DFT results

palladseite (Pd17Se15); r2SCAN meta-GGA; calculated band gap Eg: 0.0 eV; vs measured: band gap = 0 eV (a metal, no gap)
Al2TeSe2 (R-3m); r2SCAN+rVV10; ΔEf: -0.7 eV per atom